Computed values

Task: estimate the DFT (PBEsol) result for Ca3Ag3PSb2 (space group P-6) (same cell size and shape as Ca3Ag3PAs2) (remark: doubtful).
Answer: G_Hill 48.76 GPa, Young's modulus (Voigt–Reuss–Hill average) 126.1 GPa, elastic constant C11 154.4 GPa, elastic constant C12 60.87 GPa, elastic constant C13 81.96 GPa and elastic constant C33 158.8 GPa

Q: What does SevenNet-l3i5 (machine-learned potential) give for Pb3STe2 (space group P-3m1)?
A: The G_Hill is 20.86 GPa, the Young's modulus (Voigt–Reuss–Hill average) is 53.58 GPa, the elastic constant C11 is 66.61 GPa, the elastic constant C12 is 24.74 GPa, the elastic constant C13 is 32.50 GPa and the elastic constant C33 is 59.28 GPa.

Q: What does DFT (PBEsol) give for SnZrO3 (space group Pm-3m)?
A: The G_Hill is 77.99 GPa, the Young's modulus (Voigt–Reuss–Hill average) is 203.0 GPa, the elastic constant C11 is 328.4 GPa, the elastic constant C12 is 91.37 GPa and the elastic constant C44 is 58.57 GPa.

Task: estimate the DFT (PBEsol) result for B2PAs (space group P-4m2).
Answer: G_Hill 143.8 GPa, Young's modulus (Voigt–Reuss–Hill average) 329.4 GPa, elastic constant C11 362.4 GPa, elastic constant C12 26.09 GPa and elastic constant C13 77.17 GPa

Q: What does DFT (PBE) give for double hexagonal close-packed magnesium metal (input structure in space group P63/mmc)?
A: The G_Hill is 20.09 GPa, the Young's modulus (Voigt–Reuss–Hill average) is 50.84 GPa, the elastic constant C11 is 62.35 GPa, the elastic constant C12 is 21.84 GPa, the elastic constant C13 is 22.17 GPa and the elastic constant C33 is 67.87 GPa.
As measured, Mg (hcp, P63/mmc) has a shear modulus of 17 GPa and a Young's modulus of 45 GPa (298 K).

Q: What does DFT (PBEsol) give for rutile germanium oxide?
A: The G_Hill is 132.2 GPa, the Young's modulus (Voigt–Reuss–Hill average) is 332.6 GPa, the elastic constant C11 is 291.0 GPa, the elastic constant C12 is 171.9 GPa and the elastic constant C13 is 167.2 GPa.
In the lab, it shows a shear modulus of 150.9 GPa (rutile, 293 K, Hill average of single-crystal elastic constants, ultrasonic pulse), a Young's modulus of 378 GPa (tetragonal, isotropic average), a C11 of 337.2 GPa (rutile structure, 298 K), a C12 of 188.2 GPa (rutile structure, 298 K) and a C13 of 187.4 GPa (single crystal, ultrasonics).

Task: estimate the MACE-MPA-0 (machine-learned potential) result for Sn2Pb3Si3 (space group P3m1).
Answer: G_Hill 8.65 GPa, Young's modulus (Voigt–Reuss–Hill average) 24.25 GPa, elastic constant C11 48.47 GPa, elastic constant C12 31.86 GPa, elastic constant C13 39.19 GPa and elastic constant C33 61.80 GPa

Q: What does PET-OMat-S (machine-learned potential) give for La3Ru4Fe4B6 (space group Fmm2)?
A: The G_Hill is 66.60 GPa, the Young's modulus (Voigt–Reuss–Hill average) is 177.0 GPa, the Poisson's ratio from the Hill-averaged bulk and shear moduli is 0.329, the longitudinal wave velocity of the polycrystalline aggregate is 5.644 km/s, the S-wave velocity of the polycrystalline material is 2.848 km/s and the elastic Debye temperature θD is 402.3 K.

Task: estimate the MACE-MPA-0 (machine-learned potential) result for Sn2GeS3 (space group P-3m1).
Answer: G_Hill 24.05 GPa, Young's modulus (Voigt–Reuss–Hill average) 63.95 GPa, elastic constant C11 90.66 GPa, elastic constant C12 39.19 GPa, elastic constant C13 54.40 GPa and elastic constant C33 87.68 GPa

Q: What does SevenNet-0 (machine-learned potential) give for Sr4Te3Se (space group Pm-3m)?
A: The G_Hill is 18.81 GPa, the Young's modulus (Voigt–Reuss–Hill average) is 47.65 GPa, the elastic constant C11 is 70.03 GPa, the elastic constant C12 is 16.03 GPa, the elastic constant C44 is 14.71 GPa and the Poisson's ratio from the Hill-averaged bulk and shear moduli is 0.267.

Task: estimate the PET-OMAD-S (machine-learned potential) result for InGaB2N4 (space group R3m).
Answer: G_Hill 68.04 GPa, Young's modulus (Voigt–Reuss–Hill average) 184.6 GPa, elastic constant C11 258.2 GPa, elastic constant C12 208.0 GPa, elastic constant C13 112.0 GPa and elastic constant C33 590.9 GPa

Q: What does optB88-vdW give for alpha-AlF3 (space group R-3c) (on the lattice of GaF3)?
A: The G_Hill is 52.65 GPa, the Young's modulus (Voigt–Reuss–Hill average) is 89.06 GPa, the elastic constant C11 is 81.13 GPa, the elastic constant C12 is -50.21 GPa and the elastic constant C13 is 13.09 GPa.

Task: estimate the PET-OMat-S (machine-learned potential) result for TiCrN2 (space group P3m1).
Answer: G_Hill 47.64 GPa, Young's modulus (Voigt–Reuss–Hill average) 131.4 GPa, elastic constant C11 278.5 GPa, elastic constant C12 164.9 GPa, elastic constant C13 146.4 GPa and elastic constant C33 199.5 GPa

Q: What does PET-OMat-S (machine-learned potential) give for half-Heusler TiCoAs (space group F-43m)?
A: The G_Hill is 80.55 GPa, the Young's modulus (Voigt–Reuss–Hill average) is 206.1 GPa, the elastic constant C11 is 254.8 GPa, the elastic constant C12 is 105.9 GPa and the elastic constant C44 is 84.88 GPa.

Task: estimate the MACE-MPA-0 (machine-learned potential) result for Nb3PtSi4 (space group Pm).
Answer: G_Hill 37.35 GPa and Young's modulus (Voigt–Reuss–Hill average) 104.5 GPa

Task: estimate the MACE-MPA-0 (machine-learned potential) result for Mg3Cd5O8 (space group Pm).
Answer: G_Hill 27.15 GPa, Young's modulus (Voigt–Reuss–Hill average) 74.19 GPa, Poisson's ratio from the Hill-averaged bulk and shear moduli 0.366, longitudinal wave velocity of the polycrystalline aggregate 4.938 km/s, S-wave velocity of the polycrystalline material 2.268 km/s and elastic Debye temperature θD 308.5 K